Calculated properties

[RPBE] Nowotny–Juza LiCdP: volume = 19.8 Å³ per atom
[DD-r2SCANH with spin-orbit coupling] CsIO3 [R3m], on the r2SCAN structure: theoretical least direct gap = 5.52 eV; vs lab value: band gap = 4.2 eV (powder)
[BLYP] Sr3Cr2O8 [R-3m]: magnetic moment = 0.15 μB per atom; vs lab value: Sr3Cr2O8 (monoclinic, orbitally ordered, C2/c): saturation moment per atom = 0.1515 μB (single crystal, in a saturating field, 1.5 K, pulsed high-field magnetisation)
[revTPSS] tetragonal BiOCl: lattice constant a = 3.903 Å, lattice constant c = 7.454 Å; vs lab value: a = 3.883, c = 7.347 Å (tetragonal)
[BLYP] scheelite-type PbWO4 [I41/a]: bulk modulus = 60 GPa; vs lab value: bulk modulus = 66 GPa (powder, equation of state fitted to measured pressure-volume data)
[RPBE] Ba3Bi2TeO9 [P-3c1]: volume = 17.6 Å³ per atom; vs lab value: volume = 16.41 Å³/atom (diffraction)
[HSE06+D3] beryllonite (NaBePO4): static dielectric constant = 6.1
[DFT-PBE] NaH3Se2O6 [P21/c]: volume = 13.1 Å³ per atom
[DFT-r2SCAN] monoclinic B2S3: lattice constant c = 19.062 Å
[DFT-PBEsol] Y5Sn3 [P63/mcm]: lattice constant a = 8.866 Å, lattice constant c = 6.479 Å; vs lab value: a = 8.902, c = 6.536 Å (diffraction)
[rVV10] Ni4B3 [Pnma]: lattice constant a = 12.025 Å, lattice constant b = 3.005 Å, lattice constant c = 6.616 Å; vs lab value: a = 11.954, b = 2.982, c = 6.568 Å (diffraction, on the paper's own axes)
[vdW-DF2] Th2Se5 [Pbcn]: lattice constant a = 8.311 Å, lattice constant b = 11.037 Å, lattice constant c = 8.327 Å; vs lab value: a = 7.922, b = 10.716, c = 7.938 Å (diffraction, on the paper's own axes)
[AM05] β1-Ni3Si: formation energy = -0.56 eV per atom; vs lab value: formation enthalpy = -149 kJ/mol (298 K)
[BLYP] Ce6Si4S17 [P-1]: formation energy = -1.51 eV per atom
[revPBE+D3] Ba2In2Se5 [Pbca]: formation energy = -1.28 eV per atom
[DFT-PBEsol] RuIn3 [P42/mnm]: theoretical least direct gap = 0.59 eV
[r2SCAN0] monoclinic SrCrO4, r2SCAN-optimized structure: theoretical least direct gap = 5.30 eV
[optB88-vdW] Fe3Si [Fm-3m]: isotropic shear modulus = 94.5 GPa, isotropic Young's modulus = 248 GPa, isotropic Poisson's ratio = 0.312, elastic constant C11 = 292 GPa, elastic constant C12 = 184 GPa, elastic constant C13 = 184 GPa; vs lab value: shear modulus = 88 GPa (experimental value quoted from Rausch and Kayser), Young's modulus = 203.07 GPa, C11 = 232 GPa (single crystal, 293 K, ultrasonic), C12 = 156 GPa (single crystal, 293 K, ultrasonic)
[DFT-PBE] CsCl-type HfRh: magnetic moment = 0.00 μB per atom
[DFT-HSE06] AuTeI [P21/c]: theoretical band gap = 1.65 eV; vs lab value: optical gap = 0.9 eV (approximate value, spectral reflectance)
[DFT-r2SCAN] RTA (RbTiO(AsO4)), using the r2SCAN-rVV10 relaxed structure (remark: of the electrons alone, at long wavelengths): refractive index = 1.90, birefringence = 0.114; vs lab value: refractive index = 1.811 (orthorhombic, single crystal, at 1064 nm, middle principal value), size of the birefringence = 0.0782 (at 1064 nm)
[revTPSS] rhombohedral TiF3 [R-3c]: spin moment of Ti = 0.72 μB
[PBE+D3] double perovskite Sr2YTaO6 (remark: of the electrons alone, at long wavelengths): refractive index = 2.09, birefringence = 0.0120
[revTPSS] MnNi [P4/mmm]: volume = 11.2 Å³ per atom; vs lab value: volume = 11.89 Å³/atom (diffraction)
[HSEsol] C14 HfMn2: spin moment of Hf = 0.44 μB, spin moment of Mn = 4.01 μB
[DFT-PBEsol] rhombohedral Bi2Se3 [R-3m]: lattice constant a = 4.129 Å, lattice constant c = 28.721 Å; vs lab value: a = 4.14, c = 28.6 Å (Sb2Te3 type)
[rVV10] rock-salt LaS [Fm-3m] (remark: without LO-TO splitting): highest zone-center phonon = 251 cm⁻¹
[SCAN] tongbaite (Cr3C2): elastic constant C33 = 421 GPa, elastic constant C44 = 212 GPa, elastic constant C66 = 227 GPa
[RPBE] spinel CoCr2O4 [Fd-3m]: magnetic moment = 0.43 μB per atom; vs lab value: saturation moment per atom = 0.01143 μB (normal cubic spinel, single crystal, magnetometry)
[vdW-DF-cx] B20 PdGa: volume = 14.7 Å³ per atom; vs lab value: volume = 14.68 Å³/atom (295 K, diffraction)
[vdW-DF-cx] rock-salt CoO [Fm-3m] (remark: without LO-TO splitting): highest zone-center phonon = 382 cm⁻¹; vs lab value: highest zone-centre phonon = 335.2 cm⁻¹ (295 K, infrared reflectivity)
[r2SCAN+rVV10] NaSi3BO8 [P-1]: elastic constant C33 = 124 GPa, elastic constant C44 = 60.1 GPa, elastic constant C66 = 40.4 GPa